First-principles data

The Mo_Ni defect in ilmenite NiTiO3 in No. 148 (1 in 8) was studied in HSE06 (remark: not the ground state), where its calculated energy gap between occupied and unoccupied states equals 0.000 eV and its total spin magnetic moment of the cell equals 16 Bohr magnetons.
a (100)-oriented ordered Cd0.2Hg0.4Zn0.4Te surface in No. 119 (6.7 Å film) was studied in r2SCAN, where its electron affinity equals 3.94 eV.
Within LDA, the V_Ga× defect (13-fold site) in BaIr2PdGa4 in No. 166 (32-atom cell, from the pure elements) (remark: doubtful: it includes the strain energy of another functional's geometry) is found to have a formation enthalpy of 2.59 eV.
TiClI2 in No. 40 was studied in r2SCAN+rVV10 (remark: doubtful: the cell's symmetry or starting geometry may have kept it from a lower structure), where its DOS within ~0.4 eV of EF equals 0.464 states/eV per atom, its spin polarization near the Fermi level equals 93.12 % and its largest local magnetic moment (spin contribution) equals 0.884 Bohr magnetons.
Within SCAN+rVV10, the V_Sn× defect (4-fold site) in ordered SnGe1.5Si0.5N4 in No. 160 (28-atom cell) is found to have a calculated largest energy gap near the Fermi level of 0.477 eV and a calculated energy gap between occupied and unoccupied states of 0.000 eV.
The (100) surface of Cd3Zn2SeTe4 in Imm2 (8.8 Å film) was studied in MS0, where its calculated bandgap equals 1.66 eV.
A neutral O interstitial in Co3Pd in P4/mmm (32-atom cell) was studied in BEEF-vdW, where its DOS within ~0.4 eV of EF equals 1.119 states/eV per atom, its spin polarization near the Fermi level equals -69.65 %, its total spin magnetic moment of the cell equals 44.12 Bohr magnetons and its largest local magnetic moment (spin contribution) equals 1.798 Bohr magnetons.
ScHf6N8 in Fm-3m was studied in rVV10 (remark: doubtful), where its DOS within ~0.4 eV of EF equals 0.172 states/eV per atom.
TlGeSbBr6 in P312 was studied in r2SCAN, where its calculated minimum vertical band gap equals 2.287 eV.
Within PBEsol, a (100)-oriented RhAu4 surface in No. 87 (9.5 Å film) is found to have a specific surface energy of 1.70 J/m^2.
Within r2SCANh, SrIn2O4 in No. 227 is found to have a volume of 15.0 Å³ per atom. In experiments on SrIn2O4 (Pnma), the volume is 13.10 Å³/atom (diffraction).
Within rev-vdW-DF2, a (101)-oriented NbAu4 surface in No. 139 (8.6 Å film) is found to have a DOS within ~0.2 eV of EF of 0.531 states/eV per atom.